tetragonal GeSc2Te4(100) surface (I-4m2) (14.6 Å film) was studied in HSE, where its electron affinity equals 3.9 eV. Within GGA-PBEsol, K2NaN9 (C2/m) is found to have a density of 1.743 g/cm³, a mean distance to the nearest neighbour of 1.567 Å, a lattice constant a of 6.901 Å, a lattice constant b of 11.96 Å, a lattice constant c of 5.736 Å and a β of the conventional cell of 113.9 °. zincblende AlSb was studied in GGA-PBE, where its bulk modulus equals 50 GPa. Measurements on it find a bulk modulus of 59.3 GPa (sphalerite, 300 K, from elastic constants, ultrasonic wave propagation). monoclinic ScInGa2Al4O12 (Pm) was studied in GGA-PBEsol, where its energy of mixing from ScGaAl2O6 and InGaAl2O6 in the Pm structure equals -0.822 meV/atom. Within GGA-PBE, rhombohedral InAlS3(11-20) surface (R3c) (9.4 Å film) (remark: doubtful: it includes the strain energy of another functional's geometry) is found to have a surface energy of 0.3 J/m2. Within r²SCAN, Cu2Sb-type MnAlGe(001) surface (P4/nmm) (11.7 Å film) (remark: doubtful: it includes the strain energy of another functional's geometry) is found to have a surface energy of 1.3 J/m2. Within GGA-PBEsol, cubic Fe2RuPb(110) surface (Fm-3m) (8.7 Å film) is found to have a work function of 4.4 eV. monoclinic BiPTa2O4S4 (Cm) was studied in PBE+D3(BJ), where its lattice constant a equals 10.85 Å, its lattice constant b equals 6.730 Å, its lattice constant c equals 6.893 Å, its density equals 5.929 g/cm³, its mean distance to the nearest neighbour equals 2.060 Å and its β of the conventional cell equals 117.9 °. Within GGA-PBEsol, Tl4Al4P4Sb3As (P3m1) (remark: doubtful: the cell and its end members may not have kept one structure) is found to have an energy of mixing from TlAlPAs and TlAlPSb in the P3m1 structure of 5.678 meV/atom. tetragonal HgTe(100) surface (I-4m2) (14.7 Å film) was studied in GGA-PBE, where its work function equals 4.4 eV. Experiment gives HgTe (F-43m) a work function of 5.9 eV. Within GGA-PBE, a sheet of ScSbSeTe2 is found to have an electron affinity of 4.3 eV. Within HSE, monoclinic Ge3Sn2SiN8 (Pm) is found to have a theoretical band gap of 2.8 eV. Within PET-OMAD-S (machine-learned potential), rhombohedral In2CS(11-20) surface (R3m) (3.8 Å film) is found to have a surface energy of 0.7 J/m2. Within r²SCAN, V_{Hf}^{0} in cubic Laves phase HfZn2 (24-atom cell, Hf-rich) is found to have a formation energy of 1.5 eV. orthorhombic CaPtGa (Pnma) was studied in r2SCAN+SOC, where its density of states within about 0.4 eV of the Fermi level equals 0.503 states/eV per atom. Within LDA, N substituting for S (site 2 of 5) in CdZn4S5 (R3m) (20% N) (remark: doubtful: the moment doesn't fit the electron count, so bands are partly filled on this k-mesh) is found to have a net spin moment of the cell of 0.848 μB and a largest spin moment on one atom of 0.723 μB. Within GGA-PBEsol, the (100) surface of AgAuSn (I4mm) (3.7 Å film) is found to have a surface energy of 0.8 J/m2. orthorhombic HInO2(100) surface (Pmn21) (11.7 Å film) was studied in HSE06@PBE, where its theoretical smallest direct gap equals 3.024 eV. Measurements on HInO2 (Pmn21) find an optical gap of 3.7 eV (at an unstated temperature, by diffuse reflectance, on a powder). A neutral Li vacancy in Li2CdPd (Fm-3m) (32-atom cell) was studied in PW91, where its density of states within about 0.4 eV of the Fermi level equals 0.316 states/eV per atom. Within GGA-PBEsol, TaNb3C4 (Pm-3m) is found to have a lattice constant a of 4.445 Å. Within GGA-PBE, orthorhombic Nb3V(100) surface (Pmma) (8.0 Å film) is found to have a density of states within about 0.2 eV of the Fermi level of 1.093 states/eV per atom. A neutral S-on-Mo antisite in ZrMoS4 (P-6m2) (24-atom cell, from the pure elements) was studied in PBE+D3(BJ), where its formation energy equals 4.7 eV. A sheet of As2S3 was studied in HSE06@PBE, where its electron affinity equals 3.1 eV. Within LDA, a (001) film of NiAl (about 10 Å thick (on the ordered crystal's own axes), with Sn for the outermost Al) is found to have a density of states within about 0.2 eV of the Fermi level of 0.548 states/eV per atom. Within HSEsol, rhombohedral Ga4P2AsSb (R3m) is found to have a theoretical band gap of 0.4 eV. Within GGA-PBE, V_{Sn}^{0} (site 1 of 2) in rhombohedral MgZnSn2O6 (R3) (40-atom cell) is found to have a net spin moment of the cell of 4 μB and a largest spin moment on one atom of 0.568 μB. The (010) surface of HfTaNbC3 (Imm2) (6.7 Å film) was studied in r²SCAN, where its work function equals 3.3 eV. Within GGA-PBEsol, natroxalate (NaCO2) is found to have a theoretical band gap of 3.3 eV. Within WC, rocksalt InN(001) surface (18.6 Å film) (remark: doubtful: it includes the strain energy of another functional's geometry) is found to have a surface energy of 0.9 J/m2. Hg substituting for Al (site 1 of 2) in Li9Al4 (P-1) (1 in 8) was studied in GGA-PBEsol, where its density of states within about 0.4 eV of the Fermi level equals 0.289 states/eV per atom. Within PBE0@PBE, the (100) surface of monoclinic ZrO2 (P21/c) (10.1 Å film) is found to have a theoretical band gap of 6.1 eV. Experimentally, bulk ZrO2 (P21/c) has a band gap of 5.5 eV. tetragonal ordered Rb0.5Na0.5F(110) surface (P4/mmm) (7.9 Å film) was studied in HSE06@PBE, where its electron affinity equals 0.8 eV.